First-principles data

At the PBE level, PrIr4B4 [P42/n] shows a shear modulus of 83 GPa and an E of 223 GPa. At the r2SCAN level, WMoB4 [P-6m2] shows a shear modulus of 238 GPa and an E of 574 GPa. According to r2SCAN, NiBe3 [P63/mmc] has a shear modulus of 55 GPa and an E of 149 GPa. At the r²SCAN+rVV10 level, EuIn2O4 [Fd-3m] shows a shear modulus of 35.1 GPa and an E of 97.1 GPa. At the r2SCAN level, HfCu2P2 [P-3m1] shows a shear modulus of 72 GPa and an E of 184 GPa. According to r²SCAN+rVV10, CsHg2 [Imma] has a shear modulus of 6 GPa and an E of 16 GPa. According to r2SCAN, barium monoferrite (BaFe2S4) [I4/m] has a shear modulus of 17 GPa and an E of 42 GPa. According to r²SCAN+rVV10, Tl2HgGeTe4 [I-42m] has a shear modulus of 13 GPa and an E of 33 GPa. According to r2SCAN, TiNiIn2 [Cmcm] has a shear modulus of 37 GPa and an E of 100 GPa. At the r2SCAN level, Fe2Ni3Be [P4/mmm] shows a shear modulus of 100 GPa and an E of 257 GPa. According to PBE, EuCo2Si2 [I4/mmm] has a shear modulus of 83 GPa and an E of 199 GPa. According to r²SCAN+U, TiVF6 [P-1] has a shear modulus of 30.1 GPa and an E of 57.4 GPa. At the r2SCAN level, SrPtP [P63/mmc] shows a shear modulus of 41 GPa and an E of 107 GPa. At the r2SCAN level, TiCuAl2 [P4/mmm] shows a shear modulus of 83 GPa and an E of 205 GPa. In the lab, Mg3Sb2 (P-3m1) shows a shear modulus of 15.7 GPa (resonant ultrasound spectroscopy) and a Young's modulus of 41 GPa (approximate value). According to r2SCAN, Mg3Sb2 [P-3m1] has a shear modulus of 19 GPa and an E of 51 GPa. Experiment gives TaSi2 (P6422) a shear modulus of 151 GPa (295 K, resonant ultrasound spectroscopy) and a Young's modulus of 359 GPa (295 K, resonant ultrasound spectroscopy). At the r2SCAN level, TaSi2 [I4/mmm] shows a shear modulus of 154 GPa and an E of 364 GPa. At the PBE level, CaRu2Os2B4 [P-4m2] shows a shear modulus of 76 GPa and an E of 205 GPa. At the r²SCAN+rVV10 level, KLi2WO3F3 [R3] shows a shear modulus of 26 GPa and an E of 67 GPa. According to r2SCAN, AlF3 [Pm-3m] has a shear modulus of 84 GPa and an E of 210 GPa. At the r2SCAN level, Mo6Cr2CN [Fm-3m] shows a shear modulus of 113 GPa and an E of 295 GPa. According to r2SCAN, MoRuB [P-62m] has a shear modulus of 124 GPa and an E of 330 GPa. At the r2SCAN level, LaAlSi [I41md] shows a shear modulus of 60 GPa and an E of 144 GPa. According to r²SCAN+rVV10, TlAgSe [Pnma] has a shear modulus of 14 GPa and an E of 39 GPa. At the r2SCAN level, Zr5Ni4Al [P4/m] shows a shear modulus of 45 GPa and an E of 121 GPa. At the r2SCAN level, Rb2O2 [Immm] shows a shear modulus of 11 GPa and an E of 29 GPa. At the r2SCAN level, CaCo2Ni2B4 [P42mc] (spin-restricted) shows a shear modulus of 90.9 GPa and an E of 239 GPa. At the r²SCAN+rVV10 level, PaCl4F [I4/m] shows a shear modulus of 11 GPa and an E of 27 GPa. According to r2SCAN, half-Heusler MnNiSb [F-43m] has a shear modulus of 56 GPa and an E of 144 GPa. According to PBE, Pd3O4 [Pm-3n] has a shear modulus of 41 GPa and an E of 113 GPa. According to r2SCAN, MoAlSi [Fdd2] has a shear modulus of 114.9 GPa and an E of 287 GPa. According to r²SCAN+rVV10, HgBr2 [Pa-3] has a shear modulus of 3 GPa and an E of 7 GPa. According to r2SCAN, NbCrB4 [Cmmm] has a shear modulus of 198 GPa and an E of 478 GPa.